r2SCAN meta-GGA run on trigonal MgW3O9 (P-3m1) finished: energy of formation = -2.27 eV per atom
r2SCANh run on Mg2Ti3O8 (P63mc) finished: energy of formation = -3.25 eV per atom
r2SCAN meta-GGA run on orthorhombic La3Cu2In3 (Cmcm) finished: energy of formation = -0.47 eV per atom
GGA-PBEsol run on tetragonal La4SbTe7 (P-4m2) finished: energy of formation = -1.39 eV per atom
r2SCAN+U run on MnZrO3 (R-3) finished: energy of formation = -3.05 eV per atom
r2SCAN meta-GGA run on cubic Pr4IrAl (F-43m) finished: energy of formation = -0.46 eV per atom
r2SCAN meta-GGA run on γ2-AuZn3 finished: energy of formation = -0.18 eV per atom [experiment: formation enthalpy -93.8 kJ/mol, or -0.243 eV/atom (298 K)]
r2SCAN meta-GGA run on monoclinic Ca2MnTiO6 (P21/c) finished: energy of formation = -3.05 eV per atom
r2SCAN meta-GGA run on tetragonal Ac4BiTe3 (I4/mmm) finished: energy of formation = -1.66 eV per atom
r2SCAN meta-GGA run on orthorhombic CaCuAl4 (Cmcm) finished: energy of formation = -0.28 eV per atom
r2SCAN meta-GGA run on monoclinic Ba2TiOF6 (Cc) finished: energy of formation = -3.99 eV per atom
HSE06 hybrid DFT run on orthorhombic Cu2CdSiSe3S (Pmn21) finished: energy of formation = -0.56 eV per atom
r2SCAN meta-GGA run on cubic CuIn5S8 (F-43m) finished: energy of formation = -0.74 eV per atom
r2SCAN meta-GGA run on wurtzite aluminium nitride (P63mc) finished: energy of formation = -1.63 eV per atom [experiment: formation enthalpy -318 kJ/mol, or -1.648 eV/atom (298.15 K)]
r2SCAN+rVV10 run on rhombohedral Pd2Te3 (R-3m) finished: energy of formation = -0.34 eV per atom
r2SCAN meta-GGA run on Y2CH (P3m1) finished: energy of formation = -0.55 eV per atom
r2SCAN meta-GGA run on cubic potassium tantalum oxide finished: energy of formation = -2.93 eV per atom [experiment: formation enthalpy -1408 kJ/mol (perovskite, powder, calorimetry)]
r2SCAN+rVV10 run on monoclinic SnSbTe3 (P21/m) finished: energy of formation = -0.17 eV per atom
r2SCAN meta-GGA run on cubic potassium metaaluminate finished: energy of formation = -2.72 eV per atom [experiment: KAlO2 (Pbca): formation enthalpy -1141 kJ/mol (298 K)]
r2SCAN+U run on Zn2Cr5(PO4)6 (P-1) finished: energy of formation = -2.40 eV per atom
r2SCAN meta-GGA run on cubic Mg2RuSn (F-43m) finished: energy of formation = -0.05 eV per atom
rev-vdW-DF2 run on La2C (R-3m), no spin finished: energy of formation = -0.15 eV per atom
HSEsol run on orthorhombic La2SiN3 (Cmce) finished: energy of formation = -1.48 eV per atom
r2SCAN+U run on Mg2Sn3O8 (P63mc) finished: energy of formation = -2.24 eV per atom